Computed values

With r2SCAN+rVV10, we obtain for rhombohedral Ge$_3$Te$_4$ (R$\bar{3}$m) (external pressure of 4 GPa) a cell parameter a of 3.921 angstrom, a unit-cell parameter c of 39.86 angstrom, a mass density of 6.835 g/cm³, a mean distance to the closest neighbouring atom of 2.783 angstrom, a smallest first-neighbour distance of germanium of 2.741 angstrom and a largest Ge–ligand distance in the first coordination shell of 2.984 angstrom.

Calculations on wurtzite SiGe (P63mc) with DFT (r2SCAN) yield a cell parameter a of 3.904 angstrom, a unit-cell parameter c of 6.452 angstrom, a mass density of 3.928 g/cm³ and a mean distance to the closest neighbouring atom of 2.396 angstrom.

Calculations on orthorhombic ordered Zr$_{0.25}$Ti$_{1.75}$N (Amm2) (uniaxial [100] strain of +1.6%) with DFT (r2SCAN) yield a cell parameter a of 6.227 angstrom, a lattice parameter b of 6.978 angstrom, a unit-cell parameter c of 7.144 angstrom, a mass density of 5.160 g/cm³, a mean distance to the closest neighbouring atom of 2.082 angstrom and a smallest first-neighbour distance of nitrogen of 2.037 angstrom.

With HSE06+D3, we obtain for monoclinic C$_4$H$_6$N$_6$O$_3$ (C2/c) a cell parameter a of 12.77 angstrom, a lattice parameter b of 8.727 angstrom, a unit-cell parameter c of 7.103 angstrom, a mass density of 1.685 g/cm³, a mean distance to the closest neighbouring atom of 1.144 angstrom and an angle β between the conventional lattice vectors a and c of 112.0 degrees. In experiments on it, a = 12.844, b = 8.919, c = 6.988 Å (100 K, X-ray diffraction, on the paper's own axes).